DFT results

When Pt3SSe4Te (Cm) is calculated with PBE+D3(BJ), the density ρ is 9.288 g/cm^3, the average nearest-neighbor distance is 2.477 Å, the a is 11.32 Å, the unit cell dimension b is 3.548 Å, the lattice parameter c is 10.66 Å and the β (conventional cell) is 117.6 °. When CaSrGe2O6 (P4/mmm) is calculated with SevenNet-0 (machine-learned potential) (remark: without LO-TO splitting), the highest Γ-point phonon frequency is 695 cm-1. When trigonal Se (under biaxial strain of -2% in the (0001) plane) is calculated with PET-MAD-S 1.6+D3(BJ) (machine-learned potential) (remark: doubtful: it relaxed to a cell whose proportions differ from the given one's by over 8%), the cell volume per atom is 27 A^3/atom. As measured, unstrained Se (P3121) has a volume of 26.10 Å³/atom (diffraction). When pyrite-type MgTe2 (Pa-3) is calculated with DFT-LDA (remark: doubtful), the reciprocal of the direction-averaged inverse hole effective mass is 0.429 m_0. When Fe3CoPt4 (C2/m) is calculated with GGA-PBE, the magnetic moment per atom is 1.5 μ_B/atom. When Hf4Zr3Sn (Pmm2) (under uniaxial strain of -0.5% in the [010] direction) is calculated with GGA-PBE, the cell volume per atom is 23 A^3/atom. When Cr2OSe (P-4m2) (spin polarisation off) is calculated with LDA+U, the density of states N(E) averaged over approximately EF ± 0.4 eV is 0.653 states/eV per atom. When BaPbAl4Te8 (P422) (-1.5% biaxial strain in the (001) plane) is calculated with GGA-PBE, the theoretical minimum direct energy gap is 1.685 eV. We ran GGA-PBEsol on CoFe (P-3m1) (under biaxial strain of -1.5% in the (10-10) plane) (remark: doubtful) and found that its lattice parameter c is 7.741 Å, its density ρ is 9.518 g/cm^3, its average nearest-neighbor distance is 2.374 Å, its d_min(Co–first shell) is 2.402 Å, its longest Co–neighbour distance in the first coordination sphere is 2.459 Å and its strain perpendicular to the (10-10) plane is 0.891 %. When unstrained CoFe (wairauite, Pm-3m) is measured, the density is 8.2 g/cm³. We ran DFT-LDA on ScCuCr2S4 (P4/mmm) (at 2.5 GPa) and found that its magnetic moment per atom is 0.0 μ_B/atom. When Zn2SeTe (P-4m2) is calculated with GGA-PBE, the cell volume per atom is 26 A^3/atom. When MnNiF4 (Cmmm) (under biaxial strain of +1% in the (001) plane) is calculated with GGA-PBEsol, the longest Ni–neighbour distance in the first coordination sphere is 2.032 Å and the strain perpendicular to the (001) plane is -0.955 %. When a nanosheet of BAs is calculated with HSE, the electron affinity (EA) is 4.0 eV. We ran PET-OMat-S+D3(BJ) (machine-learned potential) on MgSiN2 (R3m) and found that its cell volume per atom is 11 A^3/atom. We ran GGA-PBE on Sc4InN5 (C2/m) (+2% strain along the [100] axis, no transverse cell relaxation) and found that its elastic strain energy is 5.496 meV atom⁻¹ and its uniaxial stress σ (positive in tension) is 7.356 GPa. We ran GGA-PBE on HgZnSeTe (R3m) (under uniaxial strain of -2% in the [0001] direction) and found that its elastic strain energy is 2.439 meV atom⁻¹ and its uniaxial stress σ (positive in tension) is -1.280 GPa. We ran rigid-ion Morse (force field) on SnSiO4 (Cmmm) (under biaxial strain of -1.5% in the (010) plane) and found that its elastic strain energy is 10.20 meV atom⁻¹ and its average of the two in-plane principal stresses (tension taken as positive) is -11.15 GPa. When tetragonal PbTiO3 (P4mm) (under biaxial strain of +2% in the (001) plane) is calculated with GW (G0W0 from PBE), the theoretical E_gap is 3.3 eV. When GeZrN2 (P4/mmm) is calculated with PET-OMat-S (machine-learned potential), the cell volume per atom is 12 A^3/atom. When T1-phase NaNbO3 (Cmcm) (-4.5% biaxial strain in the (001) plane) is calculated with GGA-PBEsol, the theoretical minimum direct energy gap is 1.769 eV. In experiments on unstrained NaNbO3 (Pbcm), the smallest direct gap is 4.45 eV (295 K, spectroscopic ellipsometry). We ran PET-OMat-S (machine-learned potential) on CoPtCu (P3m1) (remark: without LO-TO splitting) and found that its highest Γ-point phonon frequency is 253 cm-1. We ran PBE+D3(BJ) on hexagonal La2O3 (P-3m1) (under biaxial strain of +2.25% in the (0001) plane) and found that its cell volume per atom is 17 A^3/atom. In experiments on unstrained La2O3 (Ia-3), the volume is 18.62 Å³/atom (diffraction). We ran GGA-PBEsol on a sheet of GaSBr and found that its E_vac − E_VBM is 6.3 eV. When ZrGe2SiO8 (Pmmm) is calculated with r²SCAN, the theoretical minimum direct energy gap is 1.907 eV. When Ga5PAs4 (I-4m2) is calculated with GFN1-xTB (tight binding), the single-crystal elastic constant C44 is 37.23 GPa, the νH is 0.281, the HV (empirical estimate) is 4.526 GPa, the longitudinal wave speed cL in a polycrystal is 4.547 km s⁻¹, the vt (polycrystal) is 2.509 km s⁻¹ and the elastic Debye temperature θD is 289.8 K. We ran GGA-PBE on Au3Ag3Sn2 (Pmm2) and found that its theoretical E_gap is 0.0 eV. When Pb3HfTi2Se9 (Cmmm) is calculated with r²SCAN, the density ρ is 6.621 g/cm^3, the average nearest-neighbor distance is 2.605 Å, the a is 7.215 Å, the unit cell dimension b is 22.29 Å, the lattice parameter c is 5.011 Å and the mean distance d_avg of the 2 nearest atoms from the Se site is 2.568 Å. When Co5Pd (P-3m1) (-1.6% uniaxial strain along [1-100]) is calculated with EAM (force field), the elastic strain energy is 1.404 meV atom⁻¹ and the uniaxial stress σ (positive in tension) is -2.342 GPa. We ran RPBE on Heusler LiAg2In (Fm-3m) (+2% uniaxial strain along [111]) and found that its density of states N(E) averaged over approximately EF ± 0.2 eV is 0.281 states/eV per atom and its average Fermi velocity is 12.27 10⁵ m/s. When ceria (CeO2) (Fm-3m) (+3% uniaxial strain along [111]) is calculated with PBE+D3, the elastic strain energy is 4.958 meV atom⁻¹ and the uniaxial stress σ (positive in tension) is 3.885 GPa. We ran GGA-PBEsol on In2AlGaAsSb3 (Amm2) and found that its longest In–neighbour distance in the first coordination sphere is 2.795 Å. When Sb4SSeTe4 (C2/m) is calculated with PBE+D3(BJ), the mean distance d_avg of the 6 nearest atoms from the Sb site is 2.963 Å.